DFT results

compound & space group & case & functional & remark & electron affinity (EA) [eV] & measured \\
\hline
β-GaS & - & two-dimensional crystal, 3-layer-thick film & PBE+D4 & - & 4.04 & - \\
(11-20)-oriented Ga3PAsSb surface & No. 156 & 8.2-Å-thick slab & DFT (PBEsol) & - & 3.83 & - \\
SrSnO2 & P21/m & (010) surface, 4.4 Å film & HSE06@PBE & - & 2.11 & - \\
(001)-oriented KSbSe2 surface & No. 13 & 18.8-Å-thick slab & HSE06@PBE & - & 3.44 & - \\
CdTiCl6 & - & two-dimensional crystal & r2SCAN meta-GGA & - & 5.77 & - \\
KF & Fm-3m & (001) surface, 13.6 Å film & r2SCAN meta-GGA & - & 0.38 & - \\
(0001)-oriented Ba3GaN3 surface & No. 176 & 11.4-Å-thick slab & LAK & - & 2.10 & - \\
(11-20)-oriented In2GaAl2P5 surface & No. 160 & 4.0-Å-thick slab & DFT (PBE) & - & 3.56 & - \\
sylvite (KCl) & - & (001)-oriented surface, 12.5-Å-thick slab & HSE06 hybrid DFT & - & 0.98 & KCl (Fm-3m): electron affinity 0.38 eV (single crystal, additively coloured crystal with K colloids, 300-450 C, assuming metal work function 2.2 eV, electronic conductivity temperature dependence) \\
(10-10)-oriented Sc2AlN3 surface & No. 164 & 8.1-Å-thick slab & DFT (PBE) & - & 3.11 & - \\
PbGeSSe & Pmn21 & (100) surface, 6.0 Å film & revPBE & doubtful: the cell's symmetry or starting geometry may have kept it from a lower structure & 3.76 & - \\
(001)-oriented tetragonal ZnF2 surface & - & 7.8-Å-thick slab & HSE06@PBE & - & 3.49 & - \\
alpha-cristobalite SiO2 & P41212 & (001) surface, 5.2 Å film & DFT-LDA & - & 4.56 & SiO2 (amorphous): electron affinity 0.9 eV (298 K) \\
(010)-oriented ordered In0.4Ga0.6As surface & No. 8 & 6.2-Å-thick slab & DFT (PBEsol) & - & 4.74 & - \\
(11-20)-oriented InAlSbAs surface & No. 156 & 15.3-Å-thick slab & PBEsol0 & - & 3.90 & - \\
SnSiO4 & Cmmm & (010) surface, 12.9 Å film & DFT (PBEsol) & - & 5.82 & - \\
(100)-oriented tetragonal YOF surface & - & 5.7-Å-thick slab & r2SCAN meta-GGA & - & 0.95 & - \\
Bi2Sb2SeS3Te2 & - & point defect Vac(S)⁰ (site 1 of 3) in a sheet, supercell size: 20 atoms & DFT (PBE) & doubtful & 4.59 & - \\
(101)-oriented tetragonal SnF2 surface & - & 8.6-Å-thick slab & DFT-LDA & - & 2.80 & - \\
SiC & C2/m & (100) surface, 14.9 Å film & r2SCAN meta-GGA & - & 3.50 & SiC (4H, P63mc): electron affinity 3.55 eV \\
(11-20)-oriented ordered Sn0.25Si0.75 surface & No. 160 & film thickness: 8.1 Å, termination: H & HSEsol & - & 3.34 & - \\
(110)-oriented zinc-blende ZnS surface & - & 3.8-Å-thick slab & HSE06+D3(BJ) & - & 2.77 & electron affinity 3.8 eV ((110) face, photoemission ionisation energy minus band gap) \\
SbGaSe2Te & R3m & sheet, 1 layer & DFT (PBE) & doubtful & 4.29 & - \\
(110)-oriented CdO surface & No. 225 & 6.7-Å-thick slab & HSE06 hybrid DFT & - & 5.08 & - \\
CdI2-type NiO2 & - & two-dimensional crystal, 3-layer-thick film & PBE+D3(BJ) & - & 7.06 & - \\
(11-20)-oriented HgCdSTe surface & No. 156 & 8.7-Å-thick slab & HSE06 hybrid DFT & - & 4.14 & - \\
SnGeSeTe & No. 26 & two-dimensional crystal, 3-layer-thick film & rev-vdW-DF2 & doubtful & 3.75 & - \\
(11-20)-oriented InAlO3 surface & No. 160 & 6.6-Å-thick slab & r2SCAN meta-GGA & - & 4.71 & - \\
GaAlO3 & R3c & (11-20) surface, 4.9 Å film & DFT (PBEsol) & - & 4.80 & - \\
(11-20)-oriented ordered Sc0.5Ga0.5N surface & No. 156 & 5.0-Å-thick slab & PW91 & - & 2.95 & - \\
(10-10)-oriented MgLiP surface & No. 189 & 22.7-Å-thick slab & LAK & - & 3.10 & - \\
(10-10)-oriented hexagonal-diamond Ge surface & No. 194 & film thickness: 13.9 Å, termination: H & WC & - & 3.57 & - \\